Simulation summary

| Crystal | Symmetry | System | Method | Remark | CBM effective mass [m_e] | observed |
|---|---|---|---|---|---|---|
| In3GaSe3S | - | freestanding sheet, +0.75% biaxial strain in its plane | MS2 | - | 0.22 | - |
| Ge5Si3 | R3m | - | LDA | - | 0.27 | - |
| PtP2SnSe6 | C2 | -0.5% uniaxial strain along [001] | r2SCAN+rVV10 | - | 0.55 | - |
| HfTi2VO8 | Cm | - | PBE+U | - | 2.54 | - |
| Zn5S4Se | R3m | at 6 GPa | PBEsol | - | 0.17 | - |
| CsLaAsCl | R3m | - | PBEsol | - | 0.77 | - |
| Sb2AsPO10 | C2 | - | revPBE+D3(BJ) | - | 0.55 | - |
| GeSiC2 | P-4m2 | -1.5% biaxial strain in the (001) plane | GLLB-SC | - | 0.31 | - |
| PtAs2 | Pa-3 | - | PBEsol | doubtful: the gap is so narrow that the bands may be inverted | 0.12 | - |
| CsAlH4 | Cmc21 | - | PBE | doubtful | 0.99 | - |
| SrZnAsI | Pmm2 | - | PBE | - | 0.21 | - |
| NiAs-type BaO | - | -1.6% uniaxial strain along [1-100] | vdW-DF | doubtful | 0.55 | unstrained BaO (phase not stated): electron mass 0.86 m_e (500 to 700 K, polaron, Hall mobility) |
| Ag2TaNbO6 | R-3 | - | PBE | - | 0.46 | - |
| In5Al3P4As4 | Cm | - | PBEsol | - | 0.07 | - |
| In3GaP4 | R3m | -2.4% biaxial strain in the (0001) plane, other dimensions held | PBEsol+D3(BJ) | - | 0.11 | - |
| Hf2ZrTiO8 | Pm | - | PBEsol | doubtful | 3.17 | - |
| hexagonal LiZnSb | P63mc | - | PBE+D3 | - | 0.13 | - |
| zincblende CdSe | F-43m | - | PBEsol | - | 0.05 | CdSe (F-43m): electron mass 0.119 m_e (film, doped, 10.5 nm, 4.2 K, cyclotron resonance) |
| AlB3N4 | Imm2 | at 3 GPa | LDA | - | 0.51 | - |
| GeSnI4 | - | freestanding sheet, +0.75% biaxial strain in its plane | PBE+D3(BJ) | - | 0.26 | - |
| LiZnF3 | Pnma | - | PBEsol | - | 0.54 | - |
| Ti2Si3C5 | P3m1 | at 8 GPa | PBE | - | 0.68 | - |
| NbOBr3 | C2/m | on the lattice of PaOBr3 | rVV10 | doubtful | 3.70 | - |
| In6Ga2Se5S3 | P3m1 | +3% uniaxial strain along [1-100] | PBE+D3(BJ) | doubtful: the gap is so narrow that the bands may be inverted | 0.07 | - |